In the lab, Sn (I41/amd) shows a = 5.82, c = 3.17 Å (white, tetragonal). We ran PBE on β-Sn and found that its lattice parameter along the a axis is 5.931 angstrom and its length of lattice vector c is 3.228 angstrom. We ran PBE on Zr substituting for Sr in SrPt2 [Fd-3m] (1 in 8) and found that its lattice parameter along the a axis is 7.834 angstrom, its mean distance between the dopant and its 16 nearest neighbours is 3.221 angstrom and its atomic volume change ΔΩ/Ω0 is -1.703 %. We ran r2SCAN on Ge₂BiSbTe₅ [Cm, No. 8] and found that its lattice parameter along the a axis is 13.68 angstrom, its cell length b is 6.129 angstrom, its length of lattice vector c is 9.642 angstrom, its density is 6.274 g/cc, its average nearest-neighbour interatomic distance is 2.818 angstrom and its lattice angle β of the conventional cell is 133.1 degrees. When PbSrNb2O6 [I-42m] is calculated with PBE, the lattice parameter along the a axis is 5.743 angstrom, the length of lattice vector c is 8.169 angstrom, the density is 7.109 g/cc, the average nearest-neighbour interatomic distance is 2.180 angstrom and the shortest interatomic contact is 2.041 angstrom. We ran PBEsol on Ga-site Pb (PbGa) in In₃AlGa₂P₃As₃ [Cm, No. 8] (on 1 of 8 sublattice sites) and found that its lattice parameter along the a axis is 7.095 angstrom, its cell length b is 12.32 angstrom, its length of lattice vector c is 7.118 angstrom, its mean distance between the dopant and its 4 nearest neighbours is 2.735 angstrom and its atomic volume change ΔΩ/Ω0 is 1.833 %. When BaS (Fm-3m) is measured, a = 6.35 Å (rock salt, 298 K) and the density is 4.25 g/cm³ (cubic, 298 K). We ran PBEsol on rock-salt BaS [Fm3̄m, No. 225] and found that its lattice parameter along the a axis is 6.362 angstrom, its density is 4.369 g/cc, its average nearest-neighbour interatomic distance is 3.181 angstrom and its shortest interatomic contact is 3.181 angstrom. When Cd₂ZnCl₆ [C2/m, No. 12] is calculated with PBE+D3(BJ), the lattice parameter along the a axis is 6.508 angstrom, the cell length b is 11.28 angstrom, the length of lattice vector c is 6.213 angstrom, the density is 3.906 g/cc, the average nearest-neighbour interatomic distance is 2.522 angstrom and the lattice angle β of the conventional cell is 110.4 degrees. Measurements on Na2HgO2 (I4/mmm) find a = 3.42, c = 13.32 Å (diffraction). When Na₂HgO₂ [I4/mmm, No. 139] is calculated with PBE, the lattice parameter along the a axis is 3.475 angstrom and the length of lattice vector c is 13.46 angstrom. We ran PBE on Al-site Pb (PbAl) (site 5 of 6) in GaAl₆As₇ [Cm, No. 8] (on 1 of 18 sublattice sites) and found that its lattice parameter along the a axis is 7.072 angstrom, its cell length b is 4.082 angstrom, its length of lattice vector c is 23.45 angstrom, its mean distance between the dopant and its 4 nearest neighbours is 2.791 angstrom and its atomic volume change ΔΩ/Ω0 is 2.080 %. We ran r2SCAN on TiMoCN [P3m1, No. 156] and found that its lattice parameter along the a axis is 2.962 angstrom and its length of lattice vector c is 5.425 angstrom. When GaAl₃B₂P₆ [Cm, No. 8] is calculated with PBE, the lattice parameter along the a axis is 13.71 angstrom, the cell length b is 3.612 angstrom, the length of lattice vector c is 8.767 angstrom, the density is 2.836 g/cc, the average nearest-neighbour interatomic distance is 2.151 angstrom and the lattice angle β of the conventional cell is 105.0 degrees. When MoCrS₄ [P6̄m2, No. 187] is calculated with rVV10, the lattice parameter along the a axis is 3.154 angstrom and the length of lattice vector c is 12.29 angstrom. When W₂Se₃Te [C2/m, No. 12] is calculated with rev-vdW-DF2, the lattice parameter along the a axis is 27.40 angstrom, the cell length b is 3.361 angstrom, the length of lattice vector c is 5.806 angstrom, the density is 9.276 g/cc, the average nearest-neighbour interatomic distance is 2.576 angstrom and the lattice angle β of the conventional cell is 101.3 degrees. We ran PBE on Sc₂AlAs₃ [Immm, No. 71] and found that its lattice parameter along the a axis is 3.828 angstrom, its cell length b is 5.483 angstrom, its length of lattice vector c is 11.49 angstrom, its density is 4.706 g/cc, its average nearest-neighbour interatomic distance is 2.677 angstrom and its shortest interatomic contact is 2.634 angstrom. We ran PBEsol on InGaAl₂O₆ [Cm, No. 8] and found that its lattice parameter along the a axis is 12.44 angstrom, its cell length b is 3.086 angstrom and its length of lattice vector c is 5.843 angstrom. We ran r2SCAN on Al-site Ge (GeAl) (site 1 of 2) in GaAl₄P₅ [Cm, No. 8] (on 1 of 12 sublattice sites) and found that its lattice parameter along the a axis is 6.706 angstrom, its cell length b is 19.32 angstrom, its length of lattice vector c is 3.890 angstrom, its mean distance between the dopant and its 4 nearest neighbours is 2.401 angstrom and its atomic volume change ΔΩ/Ω0 is 0.091 %. When Cl substituting for O in Y2CO [R-3m] (1 in 7) is calculated with PBEsol, the lattice parameter along the a axis is 3.524 angstrom, the length of lattice vector c is 17.13 angstrom, the mean distance between the dopant and its 6 nearest neighbours is 2.659 angstrom and the atomic volume change ΔΩ/Ω0 is 3.130 %. When Co-site Cu (CuCo) (next to 6 Co, 1 Ge and 6 Si) in Co₄GeSi₃ [R3, No. 146] (on 1 of 16 sublattice sites) is calculated with PBE, the lattice parameter along the a axis is 6.347 angstrom, the length of lattice vector c is 7.862 angstrom, the mean distance between the dopant and its 13 nearest neighbours is 2.601 angstrom and the atomic volume change ΔΩ/Ω0 is 0.928 %. When Br-site Te (TeBr) (next to 2 Cd) in CdMgBr₂I₂ [Pmm2, No. 25] (12.5% Te doping) is calculated with PBE+D3(BJ), the lattice parameter along the a axis is 4.197 angstrom, the cell length b is 4.271 angstrom, the length of lattice vector c is 12.06 angstrom, the mean distance between the dopant and its 2 nearest neighbours is 2.761 angstrom and the atomic volume change ΔΩ/Ω0 is 0.669 %. When RuAl [R3̄m, No. 166] (at a (111) biaxial strain of +1%) is calculated with PBEsol, the lattice parameter along the a axis is 4.251 angstrom and the length of lattice vector c is 5.124 angstrom. When P substituting for B in TiNbB4 [P6/mmm] (1 in 16) is calculated with PBEsol, the lattice parameter along the a axis is 3.095 angstrom, the length of lattice vector c is 6.522 angstrom, the mean distance between the dopant and its 3 nearest neighbours is 1.900 angstrom and the atomic volume change ΔΩ/Ω0 is 3.387 %. When TaMo₃ [R3̄m, No. 166] is calculated with PBEsol, the lattice parameter along the a axis is 8.926 angstrom and the length of lattice vector c is 2.755 angstrom. When Ge3Si3N8 [R-3m] is calculated with PBEsol, the lattice parameter along the a axis is 5.653 angstrom and the length of lattice vector c is 13.84 angstrom. When Cd₃ZnSe₄ [Pmm2, No. 25] is calculated with PBE, the lattice parameter along the a axis is 4.285 angstrom, the cell length b is 8.604 angstrom, the length of lattice vector c is 6.089 angstrom, the density is 5.314 g/cc, the average nearest-neighbour interatomic distance is 2.584 angstrom and the mean interatomic distance between selenium and its 4 nearest neighbouring atoms is 2.634 angstrom. We ran PBEsol on SnGeSi₄ [Imm2, No. 44] and found that its lattice parameter along the a axis is 3.997 angstrom, its cell length b is 4.003 angstrom, its length of lattice vector c is 17.00 angstrom, its density is 3.709 g/cc, its average nearest-neighbour interatomic distance is 2.424 angstrom and its minimum interatomic distance excluding H atoms is 2.385 angstrom. We ran LDA on Al-site Sc (ScAl) (site 4 of 4) in GaAl₂N₃ [P3m1, No. 156] (8.33% Sc doping) and found that its lattice parameter along the a axis is 3.137 angstrom, its length of lattice vector c is 15.09 angstrom, its mean distance between the dopant and its 4 nearest neighbours is 2.042 angstrom and its atomic volume change ΔΩ/Ω0 is 1.693 %. We ran PBEsol on Co₂PtAl [Pmmm, No. 47] and found that its lattice parameter along the a axis is 2.655 angstrom, its cell length b is 3.596 angstrom, its length of lattice vector c is 5.131 angstrom, its density is 11.52 g/cc, its average nearest-neighbour interatomic distance is 2.506 angstrom and its shortest interatomic contact is 2.454 angstrom. When As-site Te (TeAs) in Li₄Zn₄As₃P [P4̄3m, No. 215] (on 1 of 6 sublattice sites) is calculated with PBE, the lattice parameter along the a axis is 6.012 angstrom, the mean distance between the dopant and its 8 nearest neighbours is 2.818 angstrom and the atomic volume change ΔΩ/Ω0 is 4.971 %. When Sn-site vanadium (site 2 of 2) in HfSn₃O₈ [C222, No. 21] (on 1 of 12 sublattice sites) is calculated with r2SCAN, the lattice parameter along the a axis is 5.608 angstrom, the cell length b is 10.34 angstrom, the length of lattice vector c is 5.619 angstrom, the mean distance between the dopant and its 6 nearest neighbours is 1.965 angstrom and the atomic volume change ΔΩ/Ω0 is -1.272 %. When Nb substituting for V (14-fold site) in V5B2Si [I4/mcm] (10% Nb) is calculated with r2SCAN, the lattice parameter along the a axis is 5.837 angstrom, the length of lattice vector c is 10.77 angstrom, the mean distance between the dopant and its 14 nearest neighbours is 2.579 angstrom and the atomic volume change ΔΩ/Ω0 is 3.410 %. When As substituting for Te (site 2 of 4) in MoTe2 [P21/m] (12.5% As) is calculated with r2SCAN+D3(BJ), the lattice parameter along the a axis is 6.352 angstrom, the cell length b is 3.471 angstrom, the length of lattice vector c is 13.53 angstrom, the mean distance between the dopant and its 3 nearest neighbours is 2.634 angstrom and the atomic volume change ΔΩ/Ω0 is -3.294 %. When Ga-site Hg (HgGa) in GaAlO₃ [R3̄, No. 148] (on 1 of 8 sublattice sites) is calculated with PBEsol, the lattice parameter along the a axis is 4.934 angstrom, the length of lattice vector c is 13.37 angstrom, the mean distance between the dopant and its 6 nearest neighbours is 2.235 angstrom and the atomic volume change ΔΩ/Ω0 is 2.844 %.